Simulation summary

| compound | space group | system | method | volume per atom [Å³/atom] | lab value |
|---|---|---|---|---|---|
| zinc-blende ZnS | F-43m | -1.5% biaxial strain in the (001) plane | DFT-PBEsol | 19.0 | unstrained ZnS (F-43m): volume 20.51 Å³/atom (diffraction) |
| K2BrCl | P4/mmm | - | DFT-PBEsol | 33.0 | - |